{"compound": "tetragonal Sc₂HfCu", "space_group": "P4/mmm", "system": "uniaxial [001] strain of +0.5%", "method": "MACE-MPA-0 (machine-learned potential)", "volume [Å³/atom]": 20.0}
{"compound": "orthorhombic YO₂", "space_group": "Immm", "method": "PBEsol", "volume [Å³/atom]": 13.2, "experimental value": "YO2 (P21/c): volume 17.16 Å³/atom (diffraction)"}
{"compound": "tetragonal MgZn₂Se₃", "space_group": "I4̄m2", "system": "-1% (001) biaxial strain", "method": "optPBE-vdW", "volume [Å³/atom]": 24.7}
{"compound": "BaCu2S2", "space_group": "I41/amd", "system": "-3% biaxial strain in the (001) plane", "method": "r2SCAN+D3(BJ)", "volume [Å³/atom]": 23.4, "experimental value": "unstrained BaCu2S2 (Pnma): volume 19.51 Å³/atom (diffraction)"}
{"compound": "C40 chromium disilicide", "space_group": "P6₂22", "system": "uniaxial [0001] strain of -1.2%", "method": "r2SCAN", "volume [Å³/atom]": 11.5, "experimental value": "unstrained CrSi2 (P6422): volume 12.02 Å³/atom (diffraction)"}
{"compound": "Cd5PbSSe5", "space_group": "R3", "method": "WC", "volume [Å³/atom]": 28.3}
{"compound": "trigonal MgLaPt₂Zn₂", "space_group": "P3̄m1", "method": "HSE06", "volume [Å³/atom]": 19.4}
{"compound": "orthorhombic NbAu", "space_group": "Pmma", "method": "r2SCAN+rVV10", "volume [Å³/atom]": 17.1}
{"compound": "rhombohedral BaBi₂Al₂O₇", "space_group": "R32", "system": "-1.5% (0001) biaxial strain", "method": "PBEsol", "volume [Å³/atom]": 17.2}
{"compound": "WO2", "space_group": "R3m", "method": "optB88-vdW", "volume [Å³/atom]": 11.6, "experimental value": "WO2 (P21/c): volume 11.09 Å³/atom (diffraction)"}
{"compound": "TaVAl", "space_group": "Imma", "method": "BEEF-vdW", "volume [Å³/atom]": 15.6}
{"compound": "rhombohedral Cs₅CuSbAs", "space_group": "R3m", "method": "r2SCAN", "volume [Å³/atom]": 41.9}
{"compound": "CdGa4P4S", "space_group": "R3m", "method": "PET-OMAD-S (machine-learned potential)", "volume [Å³/atom]": 20.9}
{"compound": "rhombohedral Ga₂SeS", "space_group": "R3m", "system": "-1% (0001) biaxial strain", "method": "r2SCAN+D3(BJ)", "volume [Å³/atom]": 22.6}
{"compound": "Y2ScSi6", "space_group": "P6/mmm", "method": "TM", "volume [Å³/atom]": 17.9}
{"compound": "tetragonal MgNi₂Al", "space_group": "P4/mmm", "system": "uniaxial [110] strain of +2.25%", "method": "AM05", "volume [Å³/atom]": 12.8}